Simulation summary

Formula & Space group & Case & Functional & Remark & Result & experimental value \\
\hline
tetragonal scandium arsenate & I-4, tetragonal & - & DFT-PBEsol & - & static dielectric constant 4.8 & - \\
trigonal SnGe7Si4 & P3m1, trigonal & (0001) in-plane biaxial strain of +2% & PET-MAD-S 1.6 (machine-learned potential) & - & volume 23.6 Å³/atom & - \\
monoclinic GeSiS2Se2 & C2, monoclinic & ordered, space group C2, 50% unlike pairs & HSE06+D3(BJ) & doubtful: it includes the strain energy of another functional's geometry & energy relative to the C2 order with 67% unlike pairs 3.218 meV/atom & - \\
trigonal BaAuInAs2 & P3m1, trigonal & under uniaxial strain of -1.5% in the [0001] direction & rev-vdW-DF2 & - & computed band gap 0.00 eV & - \\
orthorhombic SrCaPI & Pmm2, orthorhombic & - & PBE+D3(BJ) & without LO-TO splitting & highest zone-center phonon 302 cm-1 & - \\
ZrTiTa2Si2 & Amm2 & - & PET-MAD-S 1.6 (machine-learned potential) & - & formation energy -0.27 eV/atom & - \\
monoclinic Sc4GaAl3N8 & Pm, monoclinic & under uniaxial strain of +1% in the [100] direction & DFT-PBEsol & - & computed band gap 0.61 eV & - \\
rhombohedral Li2Co3F8 & R-3m, rhombohedral & - & rev-vdW-DF2 & - & largest spin moment on one atom 2.659 μB & - \\
rhombohedral SmYO2F2 & R3m, rhombohedral & - & DFT-PBEsol & - & lattice constant a 3.822 Å; lattice constant c 19.06 Å; density 6.391 g/cm³; mean distance to the nearest neighbour 2.314 Å & - \\
Ga6SbBi5 & Cm & -3% uniaxial strain along [010] & DFT (r2SCAN) & doubtful & density of states within about 0.4 eV of the Fermi level 0.060 states/eV per atom & - \\
FeSi-type ruthenium monosilicide & P2_13, cubic & under uniaxial strain of +1.5% in the [001] direction & PBE0 & doubtful: the step to a band edge, which was taken from another method's bands, may not hold here & computed band gap 1.26 eV & unstrained RuSi (P213): band gap 0.26 eV (electrical transport) \\
monoclinic Cr3Se4 & - & under uniaxial strain of +0.8% in the [010] direction & DFT-PBE & - & longest distance from Se to its first shell of neighbours 2.661 Å; mean transverse strain -0.225 % & - \\
tetragonal CsYO2 & P4mm, tetragonal & - & DFT (LDA) & - & electron effective mass 0.81 m_e & - \\
hexagonal SnSSe & P-6m2, hexagonal & keeping the WSSe lattice & hybrid DFT (HSE06) & - & computed band gap 0.00 eV & SnSSe (alloy, P-3m1): band gap 1.59 eV (nanostructure, diffuse reflectance) \\
zinc blende gallium arsenide & - & - & revPBE & doubtful: the gap is so narrow that the bands may be crossed or inverted & computed band gap 0.07 eV & band gap 1.42 eV (zincblende, 298 K) \\
Sr2IrO4 & I4/mmm & - & DFT-PBE & - & lattice constant a 3.955 Å; lattice constant c 12.76 Å; density 7.181 g/cm³; mean distance to the nearest neighbour 2.137 Å; shortest distance from Ir to its first shell of neighbours 1.978 Å; longest distance from Ir to its first shell of neighbours 2.079 Å & a = 3.89, c = 12.92 Å (K2MgF4 type) \\
rhombohedral PtNi3Ga4 & R3, rhombohedral & - & DFT (r2SCAN) & - & density of states within about 0.2 eV of the Fermi level 0.307 states/eV per atom & - \\
rhombohedral Hf3Zr3AlPb & R-3, rhombohedral & - & DFT (LDA) & doubtful: it includes the strain energy of another functional's geometry & formation energy -0.18 eV/atom & - \\
Na2MnNiF7 & Imma & - & PBE+U & - & formation energy -2.77 eV/atom & - \\
Pt2Al3 & P-3m1 & - & PET-OMat-S (machine-learned potential) & without LO-TO splitting & highest zone-center phonon 344 cm-1 & - \\
Sc4LiPb & P-6m2 & - & DFT-PBEsol & - & formation energy -0.09 eV/atom & - \\
HoEuPd3Ga5 & Cmc21 & - & PBE+U & - & lattice constant a 4.378 Å; lattice constant b 25.48 Å; lattice constant c 6.846 Å & - \\
GeS & - & sheet, +2.4% biaxial strain in its plane & WC & - & hole mass (harmonic mean over directions) 0.280 m_e & - \\
hexagonal dinickel germanide & P6_3/mmc, hexagonal & at 20 gigapascals & DFT (LDA) & - & density of states within about 0.2 eV of the Fermi level 0.532 states/eV per atom & - \\
PdFe & Pm-3m & - & PET-OMat-S (machine-learned potential) & not the ground state & volume 14.1 Å³/atom & - \\
monoclinic AlB5P6 & Cm, monoclinic & - & PET-OMAD-S (machine-learned potential) & without LO-TO splitting & highest zone-center phonon 785 cm-1 & - \\
tetragonal WGeSi & I4mm, tetragonal & (001) in-plane biaxial strain of +3% & DFT-PBEsol & - & strain normal to the (001) plane -1.121 % & - \\
orthorhombic InB2AlP4 & Amm2, orthorhombic & under uniaxial strain of +2% in the [001] direction, other dimensions fixed & DFT-PBE & - & hole mass (harmonic mean over directions) 0.278 m_e; energy relative to the unstrained cell 4.323 meV/atom; uniaxial stress, positive in tension 4.059 GPa & - \\
orthorhombic Ge5Sn7 & Pmm2, orthorhombic & - & DFT-PBEsol & - & volume 29.5 Å³/atom & - \\
2H-WSe2 & P63/mmc & +1.5% biaxial strain in the (0001) plane, other dimensions held & DFT (LDA) & - & hole mass (harmonic mean over directions) 0.769 m_e & WSe2 (monolayer, P63/mmc): hole mass 0.45 m_e (monolayer, temperature dependence of Shubnikov-de Haas oscillation amplitude) \\
scheelite-type barium molybdate & I4_1/a, tetragonal & - & PET-OMAD-S (machine-learned potential) & - & volume 16.5 Å³/atom & volume 16.67 Å³/atom (298 K, diffraction) \\
orthorhombic BaSnZr2O6 & Pmm2, orthorhombic & (001) in-plane biaxial strain of -0.5% & DFT (r2SCAN) & doubtful & hole mass (harmonic mean over directions) 2.140 m_e & - \\